Simulation summary

With WC, we obtain for Al5Ga3P4As4 (Cm, No. 8) (remark: doubtful: it includes the strain energy of another functional's geometry) an enthalpy of formation of -0.24 eV/atom.

With r²SCAN, we obtain for MoMnPt4Al2 (P4mm, No. 99) (remark: doubtful: it includes the strain energy of another functional's geometry) an enthalpy of formation of -0.64 eV/atom.

With GGA-PBEsol, we obtain for Na2Li2SrP2 (R-3m, No. 166) an enthalpy of formation of -0.68 eV/atom.

With PET-OMAD-S (machine-learned potential), we obtain for Ta3Mo5 (P4/mmm, No. 123) an enthalpy of formation of -0.16 eV/atom.

Calculations on HgScAu (P63/mmc, No. 194) with MACE-MPA-0 (machine-learned potential) yield an enthalpy of formation of -0.56 eV/atom.

With PET-OMat-S+D3(BJ) (machine-learned potential), we obtain for Au2SiSe3 (Cc) an enthalpy of formation of -0.12 eV/atom.

Calculations on FeCdGa5 (Ama2, No. 40) with GGA-PBEsol yield an enthalpy of formation of -0.03 eV/atom.

Calculations on Ru7Si2O12 (C2/c) with rMS-RPBEl yield an enthalpy of formation of -0.69 eV/atom.

Calculations on LaTlTe2 (R-3m, No. 166) with optB88-vdW yield an enthalpy of formation of -1.19 eV/atom.

With HSE06, we obtain for InAu2Sb (P4/mmm, No. 123) (remark: doubtful: it includes the strain energy of another functional's geometry) an enthalpy of formation of -0.07 eV/atom.

With RPA@r2SCAN, we obtain for RhNiAl2 (Pmma, No. 51) an enthalpy of formation of -0.83 eV/atom.

With r2SCAN-L, we obtain for Zr5Ta (P-62m) an enthalpy of formation of 0.09 eV/atom.

Calculations on BaInVF6 (P312, No. 149) with GGA-PBEsol yield an enthalpy of formation of -2.85 eV/atom.

With GGA-PBEsol, we obtain for Co9InSn2 (P-3m1, No. 164) an enthalpy of formation of 0.13 eV/atom.

Calculations on HfRuIn5 (P4/mmm, No. 123) with PET-OMat-S (machine-learned potential) yield an enthalpy of formation of -0.06 eV/atom.

Calculations on IrPt3Cu2Al3 (Pmm2, No. 25) with GGA-PBEsol yield an enthalpy of formation of -0.18 eV/atom.

Calculations on Pt2Al (P63/mmc, No. 194) with PET-OMat-S (machine-learned potential) yield an enthalpy of formation of -0.80 eV/atom. Experiment gives Pt2Al (Pmma) a formation enthalpy of -264 kJ/mol (quoted from the de Boer 1988 and Pretorius 1991 compilations).

Calculations on Hf3Zr3VBi2 (P-62m, No. 189) with GGA-PBEsol yield an enthalpy of formation of -0.25 eV/atom.

Calculations on Cu2HgSnSe4 (I-4) with GGA-PBEsol yield an enthalpy of formation of -0.26 eV/atom.

Calculations on Nb2Ti4Mo3 (P-3m1, No. 164) with SevenNet-0 (machine-learned potential) (remark: doubtful: it relaxed to a cell whose proportions differ from the given one's by over 8%) yield an enthalpy of formation of -0.24 eV/atom.

Calculations on CsTlRuBr6 (F-43m, No. 216) with TM (remark: doubtful: it includes the strain energy of another functional's geometry) yield an enthalpy of formation of -0.99 eV/atom.

Calculations on NbW2O6 (P42/mnm) with GGA-PBEsol yield an enthalpy of formation of -2.18 eV/atom.

Calculations on La6TaO12 (R-3, No. 148) with GGA-PBEsol yield an enthalpy of formation of -3.37 eV/atom.

With SevenNet-l3i5 (machine-learned potential), we obtain for Cd3SnSi2O8 (C2/m, No. 12) an enthalpy of formation of -1.72 eV/atom.

Calculations on B2 TiPt with r²SCAN yield an enthalpy of formation of -0.85 eV/atom.

With TPSS, we obtain for YbPd2 (Fd-3m, No. 227) an enthalpy of formation of -0.82 eV/atom.

With r2SCAN+SOC, we obtain for BaLa5S8 (I-4, No. 82) an enthalpy of formation of -2.50 eV/atom.

With GGA-PBEsol, we obtain for Cr3VAl4 (P4/mmm) an enthalpy of formation of 0.02 eV/atom.

Calculations on GeSSe (I212121, No. 24) with GGA-PBEsol yield an enthalpy of formation of -0.28 eV/atom.

Calculations on CdGePSb (Pc, No. 7) (50% unlike-species pairs, P1 ordering) with MACE-MPA-0+D3(BJ) (machine-learned potential) yield an enthalpy of formation of 0.06 eV/atom.

With r²SCAN, we obtain for Rb2SnSe2O8 (R-3m, No. 166) an enthalpy of formation of -1.28 eV/atom.

With RPA@r2SCAN, we obtain for Ti2MoC2 (P-6m2, No. 187) an enthalpy of formation of -0.50 eV/atom.